With PBEsol+DMFT, we obtain for V₄As₂CN (space group P-3m1) (on the lattice of V4Au2CN) a largest paramagnetic-state d-shell local moment at long times of 0.491 μB, a largest instantaneous d-shell moment m_inst of 1.921 μB and a quasiparticle mass enhancement 1/Z of 1.415. With DFT-HSE06, we obtain for Li2InGaO4 (space group I-4) (at 12 GPa) a theoretical energy gap of 4.13 eV. With DFT-r2SCAN, we obtain for SnLiKS₂ (space group C2/m) a lattice parameter a of 15.45 Å, a b lattice parameter of 3.992 Å, a lattice constant c of 8.820 Å, a density of 2.839 g/cm³, a mean distance to the closest neighbouring atom of 2.566 Å and a ∠(a, c) of the conventional cell of 100.1 °. With DFT-PBEsol, we obtain for Hf2Au3 (space group P4/nmm) (on the lattice of Ti2Au3) a lowest q = 0 optical phonon frequency ν_opt (minus sign if imaginary) of 53.80 1/cm. With HSE12s, we obtain for Cd₂Sc (space group P6/mmm) an elastic tensor component C13 of 36.82 GPa, an elastic tensor component C33 of 97.76 GPa, an elastic tensor component C44 of 32.76 GPa, an isotropic Poisson ratio (VRH) of 0.258, a polycrystalline longitudinal elastic wave velocity vl of 4.142 km/s and a polycrystalline transverse sound velocity of 2.366 km/s. With DFT (LDA), we obtain for thallium bismuth sulfide (TlBiS₂) (space group R-3m) a mean atomic volume of 25.3 Å3/atom. In the lab, TlBiS2 (R-3m) shows a volume of 26.59 Å³/atom (295 K, diffraction). Calculations on GdTeSe₂O (space group P4/nmm) (+2.4% shear strain between [100] and [001]) with DFT-PBEsol yield an average DOS within approximately ±0.2 eV of the Fermi level of 0.141 states/eV per atom, an electron spin polarization in an energy window around EF of 0.44 %, a maximum local spin moment of 6.854 μB, a strain energy per atom of 0.684 meV/atom and a shear stress component of 0.428 GPa. With DFT-r2SCAN, we obtain for D019 Ti3In (space group P63/mmc) a phonon-limited basal-plane resistivity at room temperature of 97.81 μΩ·cm, a phonon-limited electrical resistivity ρc at room temperature of 42.25 μΩ·cm, an EPC constant λ of 0.298 and an electronic mean free path ℓ at room temperature of 4.313 nm. Calculations on B19 PtV (+0.8% uniaxial strain along [010]) with MEAM (force field) (remark: without LO-TO splitting) yield a highest-frequency Γ mode without LO–TO splitting of 367 1/cm. Calculations on ordered LaSn₀.₇₅Ge₀.₂₅ (space group Cm) with DFT-PBEsol yield a mean atomic volume of 29.7 Å3/atom. Calculations on Cd₂Hg₂Ba₃As₄ (space group P-3m1) with WC yield a theoretical energy gap of 0.00 eV. With DFT-HSE06, we obtain for BaSr2ZrSn2O9 (space group P3m1) (remark: doubtful) a directionally averaged hole effective mass (harmonic mean) of 1.137 m_0. With DFT-r2SCAN, we obtain for Ta₂Sr₄O₉ (space group P6₃/m) a mean atomic volume of 15.7 Å3/atom. With DFT (LDA), we obtain for TiHfTaGe6 (space group P2) (remark: doubtful: it includes the strain energy of another functional's geometry) a formation energy per atom of -0.46 eV per atom. Calculations on Ni₂Rh₃ (space group C2/m) with HISS yield a mean atomic volume of 12.3 Å3/atom. Calculations on Pd3Au3Cu3In2Sn (space group P-1) with PET-MAD-S 1.6 (machine-learned potential) yield an arithmetic mean of the Voigt and Reuss shear moduli of 34.53 GPa, a Hill-averaged Young's modulus of 94.56 GPa, a max. Γ phonon freq. (computed cell) of 193.1 1/cm, an energy relative to the composition-weighted average of PdAuCuIn and PdAuCuSn in their Pmmm forms of 1.273 meV/atom, an isotropic Poisson ratio (VRH) of 0.369 and a polycrystalline longitudinal elastic wave velocity vl of 3.660 km/s.